First-principles data

| compound | symmetry | case | theory | remark | result | measured |
|---|---|---|---|---|---|---|
| calcium fluoride | Fm-3m | - | DFT (PBEsol) | - | enthalpy of formation -4.0 eV per atom | formation enthalpy -1220 kJ/mol (298 K) |
| CoZn3N | P4/mmm | - | LAK | - | calculated band-gap energy 0.0 eV | - |
| Sn3As2Se6 | P-3 | - | HSE06 hybrid DFT | doubtful | calculated band-gap energy 0.4 eV | - |
| HfTa2Si3C6 | P3m1 | - | MACE-MPA-0 (machine-learned potential) | - | elastic stiffness c44 29.28 GPa; Voigt-Reuss-Hill Poisson ratio ν_VRH 0.355 | - |
| Pd2Y2O5 | P42/m | - | DFT (PBEsol) | - | volume per atom 12 Å^3/atom | - |
| wurtzite ZnTe | P63mc | -0.75% uniaxial strain along [11-20] | r2SCAN meta-GGA | - | mean strain normal to the load axis 0.200 % | - |
| Cd3MgS3Se | P3m1 | -2.4% equibiaxial strain in (0001) | r2SCAN meta-GGA | - | strain perpendicular to the (0001) plane 2.185 % | - |
| Ca2AuO2Br | R-3m | - | MACE-MPA-0 (machine-learned potential) | - | compression modulus 57 GPa | - |
| fluorite-type PtSn2 | Fm-3m | +1.2% biaxial strain in the (110) plane | optB88-vdW | without LO-TO splitting | highest-frequency Γ mode without LO–TO splitting 130 cm^-1 | - |
| Al2Ru | Pnma | - | DFT (PBEsol) | - | calculated band-gap energy 0.0 eV | Al2Ru (Fddd): band gap 0.3 eV (polycrystal, 95% dense, Arrhenius fit of resistivity above 500 K) |
| Ga2Pd2Sc | P-3m1 | - | DFT (PBEsol) | - | resistivity–mean free path product in the basal plane 21.59 10⁻¹⁶ Ω m²; ρ0 × λ (∥ c) 9.520 10⁻¹⁶ Ω m²; Voigt-Reuss-Hill Poisson ratio ν_VRH 0.379; longitudinal sound speed in the polycrystalline material 4.593 km s⁻¹; isotropic aggregate VS 2.026 km s⁻¹; Debye temperature from elastic wave velocities 263.5 K | - |
| ZnAuCuSiSe4 | I-4 | - | DFT (PBEsol) | - | calculated band-gap energy 0.2 eV | - |
| IrRh2Ga3 | P4/mmm | - | PBEsol+DMFT | - | long-time d-shell moment in the paramagnet (maximum over sites) 0.057 μB; maximum instantaneous local moment of a d shell 1.166 μB; quasiparticle mass enhancement 1/Z 1.072 | - |
| ordered Ba0.75Sr0.25O | Cmmm | - | optB88-vdW | - | enthalpy of formation -3.1 eV per atom | - |
| CoCu2SiSe4 | I-42m | - | SevenNet-l3i5 (machine-learned potential) | - | volume per atom 21 Å^3/atom | - |
| Mg3PdZn2 | P4/mmm | - | vdW-DF3-opt2 | - | density of states within about 0.2 eV of the Fermi energy 0.284 states/eV per atom | - |
| IrCdRbCl6 | P312 | - | HISS | - | calculated band-gap energy 4.7 eV | - |
| InSc2S | R-3m | - | r2SCAN+rVV10 | - | volume per atom 21 Å^3/atom | - |
| infinite-layer CuSrO2 | - | - | r2SCAN meta-GGA | - | volume per atom 13 Å^3/atom | - |
| ordered Mg0.8Zn0.2O | C2/m | - | r2SCAN meta-GGA | - | hole conductivity effective mass (directional harmonic mean) 1.249 m₀ | - |
| AgInSiTe4 | I-4 | - | PET-OMat-S (machine-learned potential) | without LO-TO splitting | highest-frequency Γ mode without LO–TO splitting 336 cm^-1 | - |
| PdSrCl6 | R-3 | - | DFT (PBEsol) | - | lowest zone-center optical phonon frequency (negative if imaginary) 74.44 cm^-1; average high-frequency dielectric constant 4.976; long-wavelength refractive index n∞ averaged over polarisation directions 2.231 | - |
| Ga2In3N4As | R3m | - | SevenNet-l3i5 (machine-learned potential) | - | enthalpy of formation 0.0 eV per atom | - |
| La4O4BrClI2 | I4mm | - | DFT (PBEsol) | doubtful: it relaxed to a cell whose proportions differ from the given one's by over 8% | hole conductivity effective mass (directional harmonic mean) 0.708 m₀; Hill shear modulus 25.15 GPa; E_VRH 60.83 GPa; frequency of the highest optical mode at Γ in the computed cell 528.9 cm^-1; formation energy referenced to the P4mm phases of La2O2ClI and La2O2BrI 2.009 meV atom⁻¹; Voigt-Reuss-Hill Poisson ratio ν_VRH 0.210 | - |
| SC16 gallium(III) arsenide | Pa-3 | - | PET-OMAD-S (machine-learned potential) | - | volume per atom 21 Å^3/atom | GaAs (F-43m): volume 22.59 Å³/atom (diffraction) |
| CoAuNa2O4 | Cm | +1.5% equibiaxial strain in (100) | DFT (PBEsol) | doubtful: it relaxed to a cell whose proportions differ from the given one's by over 8% | volume per atom 14 Å^3/atom | - |
| Ba2AsPS6 | R3 | in the Ca2AsPS6 lattice | HSE06+D3(BJ) | - | lowest zone-center optical phonon frequency (negative if imaginary) -81.39 cm^-1 | - |
| NiPtMoW | Pmmm | - | PET-OMat-S (machine-learned potential) | without LO-TO splitting | highest-frequency Γ mode without LO–TO splitting 204 cm^-1 | - |
| ordered Al0.5In0.5F2 | C2/c | - | DFT (PBEsol) | - | volume per atom 13 Å^3/atom | - |
| CaLaPt4 | C2/m | - | DFT (PBEsol) | - | volume per atom 22 Å^3/atom | - |
| GaAl3N2Sb2 | P3m1 | - | DFT (PBEsol) | - | lowest zone-center optical phonon frequency (negative if imaginary) -34.54 cm^-1 | - |
| SrSiAs2 | I-42d | - | PBE0 | - | calculated lowest direct band-gap energy E_dir 2.375 eV | - |